Crystal; Symmetry; Case; experiment; Method; Remark; Result
epsilon-Au3In (1 0 0); -; t_film = 7.1 Å; -; DFT-PBEsol; -; vacuum work function 4.86 eV
β-Sn3N4 (10-10); -; t_film = 7.6 Å; Sn3N4 (Fd-3m): ionisation energy = 5.9 eV (film); DFT-HSE06; -; E_vac − E_VBM 6.43 eV
SiGe (0 1 0); #40; 22.2 Å layer with hydrogen surface passivation; -; DFT-PBE; -; CBM depth below vacuum 3.86 eV
Mo2S2TeSe; #156; neutral Mo_Se defect (site 2 of 2), simulation box of 36 atoms; -; DFT (LDA); -; theoretical electronic gap between occupied and empty levels 0.000 eV
emplectite (CuBiS2); -; (1 0 0) surface plane, t_film = 15.4 Å; -; DFT-PBEsol; -; E_vac − E_VBM 4.49 eV
BiAsSeTe2; #160; two-dimensional crystal, number of layers: 2; -; MACE-MPA-0+D3(BJ) (machine-learned potential); -; cleavage energy 0.43 J/m²
PbCdTe2; #166; -; -; DFT-PBEsol; doubtful: the average over energy may be far from the value at the Fermi level itself, and can even change the other way; DOS near EF (about ±0.4 eV) 0.162 states/eV per atom
LuPtIn; P-62m; -; -; DFT-PBE; -; atomic volume 21.3 Å³/atom
B2 ScAg; Pm-3m; (110) surface, 7.2 Å film; -; r2SCAN+rVV10; -; DOS near EF (about ±0.2 eV) 0.999 states/eV per atom
GaTi; #166; -; -; DFT-PBEsol; -; atomic volume 15.4 Å³/atom
Sc2GaAlN4; #8; -; -; DFT-HSE06; -; theoretical E_gap 2.20 eV
Pb2MoWO8; #82; -; -; GW (G₀W₀@PBE); -; theoretical E_gap 4.49 eV
As2Se2S; -; two-dimensional crystal; -; DFT-r2SCAN; doubtful: it includes the strain energy of another functional's geometry; formation energy -0.12 eV atom⁻¹
Cs2LiCl3 (1 1 0); #63; t_film = 8.4 Å; -; DFT-PBE; -; "mean distance to the closest neighbouring atom 2.675 angstrom; film thickness measured between the outermost atomic centers 7.667 angstrom; minimum distance between any two atoms 2.276 angstrom"
Sc2Al; #194; -; -; MACE-MPA-0 (machine-learned potential); -; formation energy -0.35 eV atom⁻¹
Ga3Te2Se; #12; Fe_Ga defect (next to 1 Ga, 2 Se and 1 Te), sublattice concentration 1/18; Ga3Te2Se (alloy, C2/m): band gap = 1.78 eV (nanostructure, room-temperature photoluminescence); DFT-HSE06; doubtful: the step to a band edge, which was taken from another method's bands, may not hold here; "theoretical maximum gap around the Fermi energy 1.206 eV; theoretical electronic gap between occupied and empty levels 1.206 eV"
Bi3SbTe6; #6; -; -; PET-MAD-S 1.6+D3(BJ) (machine-learned potential); -; atomic volume 34.5 Å³/atom
Mg17Tl6Al6; #5; -; -; DFT (LDA); doubtful; DOS near EF (about ±0.4 eV) 0.344 states/eV per atom
Heusler Co2FeSi; -; -; ordered moment = 2.6 μB (L2_1 full Heusler, for Fe, 300 K, XMCD at L2); DFT-PBE; -; maximum local spin moment 2.730 Bohr magnetons
monoclinic AlNbO4 (0 0 1); -; t_film = 12.4 Å; -; DFT-PBE; -; theoretical minimum direct band gap 3.328 eV
gamma-GaSe; -; two-dimensional crystal, number of layers: 3; GaSe (phase not stated): ionisation energy = 5.4 eV; LDA+SOC; -; E_vac − E_VBM 5.47 eV
Ru2CoPtAl4 (1 1 0); #123; t_film = 6.3 Å; -; DFT-r2SCAN; -; theoretical E_gap 0.00 eV
ScN; -; (001) slab, about 11 Å thick, with yttrium in place of the outermost scandium; -; DFT-PBEsol; -; vacuum work function 2.41 eV
WMoTe4; #12; two-dimensional crystal, number of layers: 3; -; PBE+D3(BJ); doubtful; conduction-band effective mass 0.48 mₑ